Computed values

Task: estimate the DFT-PBEsol result for orthorhombic Na$_2$YS$_2$F (Cmmm) (remark: without LO-TO splitting).
Answer: top zone-centre optical mode 434 cm⁻¹

Task: estimate the PET-MAD-S 1.6 (machine-learned potential) result for tetragonal TaSF$_2$ (P4/mmm) (remark: without LO-TO splitting).
Answer: top zone-centre optical mode 535 cm⁻¹

In the lab, unstrained BaZrO3 (cubic perovskite, Pm-3m) shows a highest zone-centre phonon of 520 cm⁻¹ (ceramic, IR spectroscopy).
Q: What does DFT-PBE give for cubic barium zirconate (Pm$\bar{3}$m) (under biaxial strain of -2% in the (111) plane) (remark: without LO-TO splitting)?
A: The top zone-centre optical mode is 521 cm⁻¹.

Task: estimate the DFT-PBEsol result for TaNbC2 (R-3m) (remark: without LO-TO splitting).
Answer: top zone-centre optical mode 675 cm⁻¹

Task: estimate the PET-OMAD-S (machine-learned potential) result for tetragonal ordered ZrGa$_{1.5}$Al$_{1.5}$ (P$\bar{4}$m2) (remark: without LO-TO splitting).
Answer: top zone-centre optical mode 305 cm⁻¹

Task: estimate the SevenNet-0 (machine-learned potential) result for cubic PtCu$_2$Ti (F$\bar{4}$3m) (remark: without LO-TO splitting).
Answer: top zone-centre optical mode 166 cm⁻¹

Q: What does MACE-MPA-0 (machine-learned potential) give for HfZr3O8 (R-3m) (remark: without LO-TO splitting)?
A: The top zone-centre optical mode is 648 cm⁻¹.

In experiments on SiO2 (rutile (stishovite), P42/mnm), the highest zone-centre phonon is 967 cm⁻¹ (Raman scattering).
Task: estimate the DFT-PBE result for SiO2 (P6222) (remark: without LO-TO splitting).
Answer: top zone-centre optical mode 1162 cm⁻¹

Q: What does PW91 give for GeS (R3m) (remark: without LO-TO splitting)?
A: The top zone-centre optical mode is 203 cm⁻¹.

Experiment gives GaAs (F-43m) a highest zone-centre phonon of 269.1 cm⁻¹ (polycrystal, 295 K, micro-Raman).
Task: estimate the DFT-r2SCAN result for NaCl-type gallium arsenide (remark: without LO-TO splitting).
Answer: top zone-centre optical mode 114 cm⁻¹

Q: What does DFT-r2SCAN give for orthorhombic calcium iodide (CaI$_2$) (Pnnm) (ε_[010] = +1.6%, uniaxial) (remark: without LO-TO splitting)?
A: The top zone-centre optical mode is 189 cm⁻¹.

Q: What does PET-OMAD-S (machine-learned potential) give for rhombohedral InBN$_2$ (R3m) (remark: without LO-TO splitting)?
A: The top zone-centre optical mode is 1148 cm⁻¹.

As measured, CdS (F-43m) has a highest zone-centre phonon of 246 cm⁻¹ (film, 4.1 nm, 100 K, in situ resonant Raman).
Q: What does DFT-PBE give for hawleyite (cadmium sulphide) (remark: without LO-TO splitting)?
A: The top zone-centre optical mode is 218 cm⁻¹.

Task: estimate the PET-OMat-S (machine-learned potential) result for orthorhombic ordered Hf$_{0.5}$Ti$_{0.5}$Si$_2$ (Amm2) (remark: without LO-TO splitting).
Answer: top zone-centre optical mode 434 cm⁻¹

As measured, InN (F-43m) has a highest zone-centre phonon of 457 cm⁻¹ (film, Raman scattering).
Task: estimate the PET-OMat-S (machine-learned potential) result for indium nitride (InN) (under biaxial strain of +2.4% in the (0001) plane) (remark: without LO-TO splitting).
Answer: top zone-centre optical mode 519 cm⁻¹

Task: estimate the CHGNet 0.3.0 (machine-learned potential) result for SrCd2O3 (Cmmm) (remark: without LO-TO splitting).
Answer: top zone-centre optical mode 559 cm⁻¹